Simulation summary

Formula; Space group; Case; observed; Method; Remark; Result
hcp Zn; -; ε_[0001] = +1%, uniaxial; unstrained Zn (P63/mmc): band gap = 0 eV (a metal, no gap); LDA; -; calculated electronic band gap 0.0 eV
PtCu₃; Pm3̄m, #221; -; -; WC; doubtful; Fermi velocity averaged over the Fermi surface 5.214 10⁵ m/s
LaYSc₂O₆; P4/mmm, #123; -; -; MS2; -; effective mass of electrons 0.58 m_e
Ba₂SnRuO₆; Fm3̄m, #225; -; -; r²SCAN; -; "DOS within ~0.2 eV of EF 0.474 states/eV per atom; spin polarization P close to the Fermi level -91.75 %; largest atomic spin magnetic moment 1.511 Bohr magnetons"
Fe₇Pt₈Mn; Cmmm, #65; -; -; SevenNet-0 (machine-learned potential); -; B0 156 GPa
GeSnF4; P4/nmm; -; -; LDA; -; average volume per atom 14 Å³/atom
InAl₂N₃; P3m1, #156; ε_[112̄0] = +2%, uniaxial; -; GGA-PBE; -; calculated electronic band gap 1.1 eV
RuTi₂; Fm3̄m, #225; -; -; GGA-PBEsol; -; "crystal density 6.248 g/cm3; ⟨dNN⟩ 2.571 angstrom; a-axis length 5.937 angstrom; average distance from the Ru site to its 8 nearest neighbors 2.571 angstrom"
AgIn; R-3m; -; -; GGA-PBEsol; -; "crystal density 9.239 g/cm3; ⟨dNN⟩ 2.941 angstrom; a-axis length 3.168 angstrom; c lattice constant 13.82 angstrom; average distance from the Ag site to its 6 nearest neighbors 2.941 angstrom"
RbNaO; P4/nmm, #129; -; -; GGA-PBE; -; enthalpy of formation -0.9 eV/atom
Y2Sc2AlN5; R3m; -; -; PET-OMat-S (machine-learned potential); -; average volume per atom 12 Å³/atom
Ba₂TiVS₆; P3̄m1, #164; biaxial ε∥ = +1.5%, (0001) plane; -; GGA-PBE; doubtful; DOS within ~0.2 eV of EF 0.332 states/eV per atom
GaN; Fm-3m; on the lattice of ScN; -; PBE+SOC; doubtful; DOS within ~0.2 eV of EF 0.091 states/eV per atom
TiTlAlAs2; P-4m2; -; -; rSCAN; -; DOS within ~0.2 eV of EF 0.703 states/eV per atom
TaTi₃Si₂Ge₂; Pmmm, #47; -; -; BLYP; -; average volume per atom 17 Å³/atom
ordered In₀.₅Sc₀.₅N; P3m1, #156; P3m1 ordered phase, 50% dissimilar pairs; -; LDA; -; average volume per atom 14 Å³/atom
Li₄SrTe₂Br₂; P4/mmm, #123; with the lattice vectors of Li₄SrSe₂Br₂; -; HSE06@PBE; -; calculated min. direct gap 3.392 eV
K3Sb; P63/mmc; -; band gap = 1.1 eV (hexagonal, Na3As type, n-type); GLLB-SC; -; calculated min. direct gap 2.411 eV
NbWS₂Se₂; P6̄m2, #187; -; -; rVV10; -; DOS within ~0.2 eV of EF 0.487 states/eV per atom
C15 ScAl₂; -; -; -; GGA-PBEsol; -; average volume per atom 18 Å³/atom
HgZn3S2Se2; Pmm2; -; -; r2SCAN+D3(BJ); -; calculated min. direct gap 1.131 eV
Bi₄AsTe₄I; C2/m, #12; -; -; PBE+D3(BJ); -; average volume per atom 33 Å³/atom
TaSnS₃Se; -; 2D sheet, strained +1% along both in-plane axes; -; r²SCAN; -; "DOS within ~0.2 eV of EF 0.355 states/eV per atom; energy relative to the unstrained structure 1.538 meV atom⁻¹; mean normal membrane stress (tension positive) 0.709 N/m"
monoclinic Se; P2₁/c, #14; -; band gap = 1.74 eV (β); r²SCAN; -; calculated electronic band gap 1.5 eV
Al4AsPSb2; Pm; at 3 GPa; -; HSE06@PBE; -; calculated min. direct gap 1.288 eV
GaAlSe₃; Cm, #8; -; -; AM05; -; enthalpy of formation -0.6 eV/atom
Ba₂HfTiSe₆; P3̄m1, #164; -; -; GGA-PBEsol; -; DOS within ~0.2 eV of EF 0.291 states/eV per atom
rock-salt HfN; Fm-3m; -; shear modulus = 141 GPa (isotropic average), Young's modulus = 530 GPa (fcc), C11 = 679 GPa (295 K, neutron scattering), C12 = 119 GPa (295 K, neutron scattering); GGA-PBEsol; -; "DOS within ~0.2 eV of EF 0.300 states/eV per atom; Fermi velocity averaged over the Fermi surface 11.02 10⁵ m/s; G_Hill 167.0 GPa; Young's modulus (Voigt–Reuss–Hill average) 421.0 GPa; elastic stiffness c11 650.4 GPa; elastic stiffness c12 114.1 GPa"
Zr₃Ge₃N₈; R3, #146; -; -; PET-MAD-S 1.6 (machine-learned potential); -; enthalpy of formation -0.8 eV/atom
YNi₂B₂C; I4/mmm, #139; uniaxially strained by -3% along [001], zero transverse strain; -; GGA-PBEsol; doubtful; applied uniaxial stress (σ > 0 for tension) -8.781 GPa
1T-PtSSe; -; -; -; LDA; doubtful; DOS within ~0.2 eV of EF 0.171 states/eV per atom
K₄ZnP₂; C222₁, #20; -; -; TPSS; doubtful; hole effective mass mh* harmonically averaged over directions 4.195 m_e